{"formula": "trigonal Al3P2As", "sg": "P3m1", "xc": "PBEsol", "elastic constant C13 [GPa]": 43.71, "elastic constant C33 [GPa]": 157.6, "elastic constant C44 [GPa]": 38.36, "Poisson's ratio (Hill average)": 0.274, "Vickers hardness (empirical estimate) [GPa]": 6.583, "longitudinal speed of sound in a polycrystal [km/s]": 7.022}
{"formula": "hexagonal ScI3O9", "sg": "P63", "xc": "PBEsol", "static dielectric constant": 10}
{"formula": "CdHgBr2I2", "sg": "Pmm2", "xc": "GW (G0W0@LDA)", "calculated band gap [eV]": 2.5}
{"formula": "cubic BaSrHfPbO6", "sg": "F-43m", "case": "constrained to the BaSrHfTiO6 lattice", "xc": "PBEsol", "remark": "doubtful", "electron effective mass [m_e]": 0.36}
{"formula": "cubic W3Mn20C6", "sg": "Fm-3m", "xc": "PBE", "magnetic moment [μB/atom]": 0.5}
{"formula": "SnSeTe", "sg": "P3m1", "case": "on the lattice of ZrSeTe", "xc": "LDA", "density of states within about 0.2 eV of the Fermi level [states/eV per atom]": 0.452, "mean Fermi velocity [10⁵ m/s]": 6.223}
{"formula": "Ga2PSb", "sg": "P3m1", "xc": "PBE", "elastic constant C33 [GPa]": 130.3, "elastic constant C44 [GPa]": 28.81, "Poisson's ratio (Hill average)": 0.244, "Vickers hardness (empirical estimate) [GPa]": 5.166, "longitudinal speed of sound in a polycrystal [km/s]": 4.587, "transverse speed of sound in a polycrystal [km/s]": 2.669}
{"formula": "rhombohedral MgAg4Cd2Sn", "sg": "R-3m", "xc": "LDA", "formation energy [eV/atom]": -0.1}
{"formula": "monoclinic Ge4SSeTe2", "sg": "C2/m", "xc": "revPBE", "remark": "doubtful: the gap is so narrow that the bands may be crossed or inverted", "calculated smallest direct gap [eV]": 0.076}
{"formula": "GeTiO3", "case": "ultrathin sheet", "xc": "PBEsol", "electron effective mass [m_e]": 3.14}
{"formula": "hexagonal chromium(III) nitride", "sg": "P-6m2", "case": "(11-20)-plane biaxial strain: +2.4%", "xc": "AM05", "density of states within about 0.2 eV of the Fermi level [states/eV per atom]": 0.668, "mean Fermi velocity [10⁵ m/s]": 3.424, "energy relative to the unstrained cell [meV/atom]": 25.71, "mean in-plane stress, positive in tension [GPa]": 21.42}
{"formula": "monoclinic CsBSe3", "sg": "P21/c", "case": "under uniaxial strain of -3% in the [010] direction", "experiment": "CsBSe3 (P21/c): a = 7.57, b = 12.791, c = 6.171 Å (X-ray diffraction, on the paper's own axes)", "xc": "PBEsol", "lattice constant a [Å]": 7.624, "lattice constant b [Å]": 12.30, "lattice constant c [Å]": 6.187, "density [g/cm³]": 4.505, "mean distance to the nearest neighbour [Å]": 2.357, "shortest distance from Cs to its first shell of neighbours [Å]": 3.583}
{"formula": "monoclinic InGa2AlO6", "sg": "Cm", "case": "biaxially strained by +1.5% in the (010) plane, cell otherwise fixed", "xc": "SevenNet-l3i5 (machine-learned potential)", "energy relative to the unstrained cell [meV/atom]": 5.384, "mean in-plane stress, positive in tension [GPa]": 4.802}
{"formula": "rhombohedral HfNaTeSe", "sg": "R3m", "case": "pressure: 8 GPa", "xc": "PBEsol", "density of states within about 0.2 eV of the Fermi level [states/eV per atom]": 0.399, "mean Fermi velocity [10⁵ m/s]": 5.320}
{"formula": "trigonal MoTiS2Se2", "sg": "P3m1", "xc": "PW91", "remark": "doubtful: it includes the strain energy of another functional's geometry", "formation energy [eV/atom]": -0.9}
{"formula": "tetragonal Ba2BiNbO6", "sg": "P4/mmm", "case": "constrained to the Pb2BiNbO6 lattice", "xc": "r2SCAN", "density of states within about 0.2 eV of the Fermi level [states/eV per atom]": 0.130}
{"formula": "Sn2CO2", "sg": "I-4m2", "xc": "LDA+U", "volume [Å³/atom]": 14}
{"formula": "rhombohedral Na6PBi", "sg": "R-3m", "case": "(0001)-plane biaxial strain: +2.4%", "xc": "PBEsol", "volume [Å³/atom]": 25}
{"formula": "scheelite-type strontium tungsten oxide", "case": "pressure: 5 GPa", "xc": "PBEsol", "volume [Å³/atom]": 14}
{"formula": "tetragonal Ba2BiTaO6", "sg": "P4/mmm", "case": "pressure: 7.5 GPa", "xc": "r2SCAN", "volume [Å³/atom]": 15}
{"formula": "tetragonal Sn2GaNbO6", "sg": "P4/mmm", "xc": "HSE06@PBE", "calculated band gap [eV]": 2.4}
{"formula": "SnSi3O8", "sg": "Cmmm", "xc": "r2SCAN", "volume [Å³/atom]": 9}
{"formula": "rhombohedral Hg2STe", "sg": "R3m", "xc": "Stillinger-Weber (force field)", "shear modulus (Hill average) [GPa]": 16.15, "Young's modulus (Hill average) [GPa]": 43.80, "elastic constant C11 [GPa]": 70.64, "elastic constant C12 [GPa]": 39.47, "elastic constant C13 [GPa]": 38.99, "elastic constant C33 [GPa]": 82.78}
{"formula": "monoclinic PtPd2NiGe4", "sg": "Pm", "case": "(001)-plane biaxial strain: -0.75%", "xc": "PET-OMat-S (machine-learned potential)", "energy relative to the unstrained cell [meV/atom]": 0.973, "mean in-plane stress, positive in tension [GPa]": -1.298}